{"formula": "CoHf2Ni3Si4", "sg": "C222", "case": "-1% [100] uniaxial strain", "xc": "MACE-MPA-0 (machine-learned potential)", "mean atomic volume [Å3/atom]": 13.5}
{"formula": "ordered Mg0.5Cd0.5SnO3", "sg": "R3", "case": "+1% isotropic strain within the (0001) plane", "xc": "MACE-MPA-0 (machine-learned potential)", "mean atomic volume [Å3/atom]": 12.7}
{"formula": "ordered Sn0.125Si0.375Ge0.5", "sg": "R3m", "xc": "SevenNet-0 (machine-learned potential)", "mean atomic volume [Å3/atom]": 23.5}
{"formula": "CsBaI3", "sg": "Pnma", "xc": "DFT-PBEsol", "mean atomic volume [Å3/atom]": 48.2}
{"formula": "HfZrO4", "sg": "P-4m2", "xc": "DFT-PBE", "mean atomic volume [Å3/atom]": 11.4}
{"formula": "SnGe3Se4", "sg": "C2/m", "case": "-0.5% biaxial strain in the (001) plane", "xc": "DFT-r2SCAN", "mean atomic volume [Å3/atom]": 23.4}
{"formula": "ordered Si2.5Ge0.5C2", "sg": "I-4", "xc": "rev-vdW-DF2", "mean atomic volume [Å3/atom]": 12.2}
{"formula": "SSb2SeTe", "sg": "R3m", "case": "+1.5% isotropic strain within the (0001) plane", "xc": "PET-MAD-S 1.6+D3(BJ) (machine-learned potential)", "mean atomic volume [Å3/atom]": 28.2}
{"formula": "Ba2CsI2P", "sg": "P-6m2", "xc": "MACE-MPA-0 (machine-learned potential)", "mean atomic volume [Å3/atom]": 44.7}
{"formula": "ordered Cd0.8Hg0.2S", "sg": "P3m1", "case": "+1.6% [0001] uniaxial strain", "xc": "DFT-PBEsol", "mean atomic volume [Å3/atom]": 25.1}
{"formula": "Co6NbTi", "sg": "P4/mmm", "xc": "DFT-r2SCAN", "mean atomic volume [Å3/atom]": 11.4}
{"formula": "ordered Sn0.3Si0.7", "sg": "R3m", "case": "+0.75% isotropic strain within the (0001) plane", "xc": "DFT (LDA)", "mean atomic volume [Å3/atom]": 23.5}
{"formula": "WIr3O8", "sg": "R-3", "xc": "DFT-PBEsol", "mean atomic volume [Å3/atom]": 9.8}
{"formula": "wurtzite CdO", "sg": "P63mc", "xc": "DFT-PBE", "mean atomic volume [Å3/atom]": 17.1, "experiment": "CdO (Fm-3m): volume = 12.94 Å³/atom (diffraction)"}
{"formula": "InNb6Pb", "sg": "Pm-3", "case": "-3% isotropic strain within the (001) plane", "xc": "PET-OMAD-S (machine-learned potential)", "mean atomic volume [Å3/atom]": 18.0}
{"formula": "ordered PbZr0.5Ti0.5O3", "sg": "Fm-3m", "xc": "DFT-PBE", "mean atomic volume [Å3/atom]": 13.5}
{"formula": "LaScO3", "sg": "R-3c", "case": "at 4 GPa", "xc": "DFT (LDA)", "mean atomic volume [Å3/atom]": 12.5, "experiment": "LaScO3 (Pnma) at ambient pressure: volume = 13.31 Å³/atom (diffraction)"}
{"formula": "ordered Mg0.5Zn0.5O", "sg": "R-3m", "case": "+2.4% [0001] uniaxial strain", "xc": "MACE-MPA-0 (machine-learned potential)", "mean atomic volume [Å3/atom]": 10.0}
{"formula": "ordered Sn0.25Ge0.25Si0.5O2", "sg": "Imm2", "case": "5 GPa", "xc": "SevenNet-0 (machine-learned potential)", "mean atomic volume [Å3/atom]": 9.3}
{"formula": "AlIn4NP4", "sg": "R3m", "xc": "GFN1-xTB (tight binding)", "mean atomic volume [Å3/atom]": 23.8}
{"formula": "AuLi2Sn", "sg": "F-43m", "case": "5 GPa", "xc": "DFT-r2SCAN", "mean atomic volume [Å3/atom]": 15.9, "experiment": "AuLi2Sn (F-43m) at ambient pressure: volume = 16.68 Å³/atom (diffraction)"}
{"formula": "MgCd5S6", "sg": "P31m", "xc": "DFT-r2SCAN", "mean atomic volume [Å3/atom]": 25.0}
{"formula": "B2 RuTi", "xc": "r2SCAN+rVV10", "mean atomic volume [Å3/atom]": 14.4, "experiment": "volume = 14.42 Å³/atom (diffraction)"}
{"formula": "N2SiZn", "sg": "R3m", "xc": "DFT (LDA)", "mean atomic volume [Å3/atom]": 10.2}